DFT results

Calculations on ordered Sc0.5Al0.5N(10-10) in R-3m, No. 166 (3.5 Å thick) with HSE06 yield an electron affinity of 2.39 eV. Calculations on neutral antisite Pt on the Ni sublattice (Pt_Ni) (site 2 of 5) in IrPt2Ni5Si8 in Pm, No. 6 (32-atom supercell) with r2SCAN yield a mean density of states in a window of roughly ±0.4 eV centred on EF of 0.247 states/eV per atom. With PBE+D3(BJ), we obtain for a sheet of CdI2-type MgI2 in P-3m1 (1 layer) a cleavage energy of 0.22 J/m^2. Calculations on a (100) slab of Nd2CuO4 (neodymium cuprate) in I4/mmm, No. 139 (5.8 Å thick) with PBEsol yield a mean density of states in a window of roughly ±0.2 eV centred on EF of 1.283 states/eV per atom, a spin polarisation near the Fermi level of 92.75 % and a maximum site-projected spin moment of 2.760 μB. With PBEsol, we obtain for Ta2WRu in P4/mmm, No. 123 a formation energy from the elements of -0.27 eV/atom. Calculations on HfTa3Se3O5 in Pmm2 with PBEsol yield a V/N of 15.7 Å^3/atom. Calculations on VWSi4(010) in Cmmm, No. 65 (11.7 Å thick) with PBE+rVV10L yield a calculated energy gap of 0.00 eV. With LDA, we obtain for B20 cobalt monosilicide(001) in P213, No. 198 (8.8 Å thick) a work function φ of 4.75 eV. Measurements on CoSi (P213) find a work function of 4.87 eV (polycrystal). Calculations on Fe4Pt4NiPd3 in P1 with PBE yield a V/N of 14.2 Å^3/atom. With PBE, we obtain for a neutral As interstitial in Al4AsP3 in P-43m (32-atom cell) (remark: doubtful) a total spin moment ms of the cell of 0.914 μB. With LAK, we obtain for Zr5Ge3 in P63/mcm, No. 193 a mean density of states in a window of roughly ±0.4 eV centred on EF of 0.476 states/eV per atom. With PBE, we obtain for a sheet of Sn3S4Se2 a calculated maximum bandgap in the neighbourhood of the Fermi energy of 1.059 eV and a calculated gap between the highest occupied and lowest unoccupied levels of 1.059 eV. With HSEsol, we obtain for K5Ba2Sb3(100) in I4/mmm, No. 139 (11.6 Å thick) a calculated minimum vertical band gap of 0.794 eV. Calculations on LiAuSn in P63/mmc, No. 194 with r2SCAN+rVV10 yield a mean density of states in a window of roughly ±0.4 eV centred on EF of 0.270 states/eV per atom. With PBEsol, we obtain for K2MoCl6 in Fm-3m a cell parameter a of 9.726 Å, a ρ_calc of 2.792 g cm⁻³, an average nearest-neighbor distance of 2.603 Å and a shortest interatomic distance of 2.364 Å. In experiments on it, a = 9.85 Å (diffraction). With EAM (force field), we obtain for hexagonal close-packed ruthenium a V/N of 13.6 Å^3/atom. In experiments on Ru (P63/mmc), the volume is 13.57 Å³/atom (diffraction). With PBEsol, we obtain for Mo substituting for Re in hcp Re in P63/mmc (1 in 36) a cell parameter a of 2.749 Å, a lattice parameter c of 4.456 Å, an average distance from the impurity site to the 12 nearest atoms of 2.759 Å and an atomic volume change ΔΩ/Ω0 of 0.200 %. With SevenNet-l3i5 (machine-learned potential), we obtain for a P atom occupying a S lattice site (P_S) in LiGaS2 (lithium thiogallate) in P-3m1, No. 164 (on 1 of 18 sublattice sites) a substitution energy of 1.70 eV. With PBEsol, we obtain for In2Au3Sb5(11-20) in R3m, No. 160 (6.7 Å thick) a surface energy of 0.26 J/m^2. Calculations on a sheet of WMoS3Se in Cm (1 layer) with r2SCAN+D3(BJ) yield an electron effective mass of 0.40 mₑ. Calculations on the (11-20) surface of AlB2-type ZrB2 in P6/mmm (6.3 Å film) with PBEsol yield a surface energy of 3.77 J/m^2. With PBE+rVV10L, we obtain for ZrSiC2(11-20) in R3m, No. 160 (4.9 Å thick) (remark: doubtful: it includes the strain energy of another functional's geometry) a surface energy of 1.77 J/m^2. Calculations on a neutral Te-site vacancy (V_Te) (next to 1 Bi and 2 Sb) in a sheet of BiSbSeTe2 (relative to the pure elements, supercell of 20 atoms) with PET-OMat-S (machine-learned potential) yield a defect formation energy of 1.53 eV. With PBE, we obtain for ordered Cd0.5Zn0.5Te(11-20) in R3m, No. 160 (6.8 Å thick) a surface energy of 0.22 J/m^2.